Calculated properties

compound	symmetry	case	observed	functional	remark	result
IrCoSi4	P4/mmm	-	-	SevenNet-l3i5 (machine-learned potential)	doubtful: it relaxed to a cell whose proportions differ from the given one's by over 8%	lowest zone-centre optic mode frequency (negative when imaginary) 123.2 1/cm
AlInC3N6	R3c, No. 161	-	-	DFT-PBEsol	without LO-TO splitting	ω_max(Γ) 2249 1/cm
ordered Hf0.5Zr0.5Si	Pmm2, No. 25	-	-	DFT-r2SCAN	doubtful: it includes the strain energy of another functional's geometry	ΔEf -0.57 eV per atom
Mo3S4Se2	-	two-dimensional crystal, in-plane εxx = εyy = -1%	-	HSE06@PBE	-	calculated minimum direct band gap 2.485 eV
ordered Sc0.625In0.25Ga0.125N	Cm, No. 8	uniaxial strain ε = +0.75% along [100]	-	DFT-PBEsol	-	mh* (harmonic average over directions) 0.741 mₑ; strain-induced change in total energy 0.651 meV per atom; uniaxial stress (tension positive) 2.658 GPa
TiHfCN	P4/mmm, No. 123	-	-	DFT-PBEsol	-	V/N 10.9 Å3/atom
aluminum orthoborate	R-3c, No. 167	in the CrBO3 lattice	-	DFT-r2SCAN	without LO-TO splitting	ω_max(Γ) 1177 1/cm
rubidium trisulfide	Cmc2_1, No. 36	in the Cs2S3 lattice	-	DFT-PBEsol	-	mh* (harmonic average over directions) 3.730 mₑ
Cs2RbPb3I9	P-3m1, No. 164	-	-	DFT-PBE	-	mh* (harmonic average over directions) 0.155 mₑ
MgSiAs2O8	Amm2	-	-	TPSS	-	electron effective mass 0.40 mₑ
LaPt	Cmcm, No. 63	-	band gap 0 eV (a metal, no gap)	DFT-r2SCAN	-	calculated VBM–CBM gap 0.00 eV
sulphur	P3_221, No. 154	+1.5% isotropic strain within the (0001) plane	unstrained S (orthorhombic S8, Fddd): highest zone-centre phonon 470 cm⁻¹ (powder, Raman)	PBEsol+D3	without LO-TO splitting	ω_max(Γ) 489 1/cm
half-Heusler ScNiBi	F-43m, No. 216	-	-	DFT-PBE	-	calculated minimum direct band gap 0.949 eV
LiMg2Pt	Fm-3m	+0.5% biaxial strain in the (001) plane	-	DFT-PBEsol	without LO-TO splitting	ω_max(Γ) 367 1/cm
CaMgNF	I-4m2, No. 119	-	-	DFT-PBE	-	V/N 13.7 Å3/atom
ordered Zn0.5Hg0.5Se0.25Te0.75	Pm, No. 6	-	-	DFT-PBEsol	-	ΔEf -0.29 eV per atom
Ag3AuCu2Sn2	Amm2, No. 38	-	-	PET-OMat-S (machine-learned potential)	-	V/N 18.0 Å3/atom
Mo2RhPt	Pmm2, No. 25	-	-	DFT-PBEsol	-	V/N 14.7 Å3/atom
MgMn4O9	P4/n, No. 85	-	-	PBE+U	-	V/N 10.1 Å3/atom
ordered W0.5Mo0.5O3	P4/nmm, No. 129	+1% isotropic strain within the (001) plane	-	DFT-r2SCAN	doubtful	strain-induced change in total energy 3.680 meV per atom
Na4ZrCO6	C2, No. 5	-1.5% isotropic strain within the (010) plane	-	PBE0@PBE	-	calculated minimum direct band gap 6.014 eV
AgCuBr2	P3m1, No. 156	+1% isotropic strain within the (0001) plane	-	GFN1-xTB (tight binding)	-	strain-induced change in total energy 0.822 meV per atom; mean in-plane stress (negative in compression) 0.472 GPa
MnFeCo3Ni3	Pmm2	on the lattice of MnFePd3Ni3	-	vdW-DF	-	net magnetic moment μ 1.63 μB/atom
BaMoS3	P6_3/mmc, No. 194	+1.6% isotropic strain within the (11-20) plane	-	DFT-PBEsol	-	net magnetic moment μ 0.26 μB/atom